Calculated properties

| formula | symmetry | system | measured | functional | remark | result |
|---|---|---|---|---|---|---|
| SnSi2CGe2 | #44 | - | - | PBEsol | - | E_form 0.4 eV/atom |
| WO3 | #129 | - | a = 5.303, c = 3.935 Å (diffraction); WO3 (P21/c): density = 7.16 g/cm³ (specific gravity) | PBE | - | lattice constant a 5.361 Å; unit-cell parameter c 3.994 Å; calculated density 6.708 g/cm^3; mean NN distance 1.839 Å |
| defect chalcopyrite HgGa2Se4 | I-4 | - | - | r²SCAN+rVV10 | - | average volume per atom 26 Å^3/atom |
| SnGe3Te4 | Cm | -1.2% biaxial strain in the (001) plane | - | SCAN | - | average volume per atom 28 Å^3/atom |
| TaMo3S4Se4 | #156 | under biaxial strain of -2% in the (0001) plane | - | GFN1-xTB (tight binding) | doubtful: it relaxed to a cell whose proportions differ from the given one's by over 8% | electronic DOS in a window of about ±0.4 eV centered on the Fermi energy 0.274 states/eV per atom; E_strain 8.305 meV per atom; mean in-plane stress σ∥ (positive = tensile) -3.642 GPa |
| Sb2TiAlO6 | #87 | at 12 GPa | - | PBEsol | - | electronic DOS in a window of about ±0.2 eV centered on the Fermi energy 0.289 states/eV per atom |
| TaGe2 | P6222 | -1.5% uniaxial strain along [0001] | - | r²SCAN | - | electronic DOS in a window of about ±0.2 eV centered on the Fermi energy 0.345 states/eV per atom |
| Ta2W3N5 | #8 | - | - | MACE-MPA-0 (machine-learned potential) | - | VRH shear modulus G 141.2 GPa; isotropic Young's modulus in the Voigt–Reuss–Hill (VRH) scheme 377.0 GPa; Poisson's ratio (Voigt–Reuss–Hill average) 0.335; polycrystalline longitudinal sound velocity 5.990 km/s; vt (polycrystal) 2.983 km/s; ΘD (elastic) 458.1 K |
| GeSiC2 | P-6m2 | at 8 GPa | - | PBE+D3(BJ) | - | lattice constant a 3.145 Å; calculated density 4.015 g/cm^3; mean NN distance 1.816 Å; shortest center-to-vertex distance in the C coordination polyhedron 1.816 Å; longest C bond length in the first coordination shell 1.816 Å; volume change -13.54 % |
| Al4ZrC4 | P-3m1 | -2% uniaxial strain along [1-100] | - | PBE | - | average volume per atom 12 Å^3/atom |
| LiFeS2 | #164 | - | - | LDA | - | net spin moment 0.2 Bohr magnetons per atom |
| ordered In0.25Sc0.75N | #187 | +0.75% [11-20]/[0001] shear strain | - | HSE06+D3(BJ)-ATM | - | calculated energy band gap 2.2 eV |
| Zr2TiSiO8 | #65 | - | - | PBE0 | - | calculated minimum vertical band gap 4.017 eV |
| ordered In0.2Ga0.4Al0.4Sb | #44 | at 4 GPa | - | MACE-MPA-0 (machine-learned potential) | - | average volume per atom 29 Å^3/atom |
| ScGaO3 | Cm | - | - | PBE | - | mean radius of the first coordination shell around the scandium site 2.091 Å |
| GeHf2N4 | P21/m | - | - | SevenNet-l3i5 (machine-learned potential) | without LO-TO splitting | highest-frequency Γ mode without LO–TO splitting 788 cm-1 |
| SnO | #31 | - | SnO (P4/nmm): volume = 17.46 Å³/atom (diffraction) | rVV10 | - | average volume per atom 20 Å^3/atom |
| LaYAl2O6 | #155 | uniaxial ε_[11-20] = +3.6%, ε⊥ = 0 | - | PBEsol | - | zero-frequency electronic refractive index (directional average) 2.123 |
| MgCdZnTe3 | #156 | under biaxial strain of -0.5% in the (0001) plane | - | PBE | - | minimum optical phonon frequency ω_min at the Γ point (imaginary modes negative) 28.76 cm-1 |
| Si | - | - | band gap = 1.17 eV (indirect) | LDA (VWN) | - | calculated energy band gap 0.5 eV |
| Sn2HfSiO8 | #35 | keeping the Sn2GeSiO8 lattice | - | PBEsol | - | calculated energy band gap 2.7 eV |
| dhcp Au | - | - | - | AM05 | - | electronic DOS in a window of about ±0.2 eV centered on the Fermi energy 0.294 states/eV per atom |
| LiBiHfZrO6 | #82 | - | - | SevenNet-l3i5 (machine-learned potential) | - | minimum optical phonon frequency ω_min at the Γ point (imaginary modes negative) -261.6 cm-1 |
| CoCu | #187 | under biaxial strain of +0.8% in the (10-10) plane | - | MEAM (force field) | - | average volume per atom 12 Å^3/atom |
| InAlO3 | P63/mmc | - | - | HSE06 | - | calculated energy band gap 3.8 eV |
| InGaO3 | #140 | at 5 GPa | - | PBEsol | - | lattice constant a 5.359 Å; unit-cell parameter c 7.317 Å; calculated density 7.351 g/cm^3; mean NN distance 1.975 Å; shortest center-to-vertex distance in the In coordination polyhedron 2.223 Å; longest In bond length in the first coordination shell 2.223 Å |
| Lu2FeGa8 | #123 | - | - | PW91 | - | E_form -0.4 eV/atom |
| GeV3C3Sn | Pmm2 | - | - | PBEsol | - | average volume per atom 14 Å^3/atom |
| ordered NiGe0.25Si0.75 | #146 | uniaxial [1-100] strain of -1.2% | - | MACE-MPA-0 (machine-learned potential) | - | average volume per atom 12 Å^3/atom |
| cassiterite (SnO2) | - | - | band gap = 3.5 eV (approximate) | HSE06 | - | calculated minimum vertical band gap 2.750 eV |
| ordered Sc0.5In0.5N | #166 | under biaxial strain of -1% in the (0001) plane | - | PBE | - | static dielectric constant 44 |
| Lu2Fe3Si5 | #72 | - | - | PBE | - | minimum optical phonon frequency ω_min at the Γ point (imaginary modes negative) 68.55 cm-1 |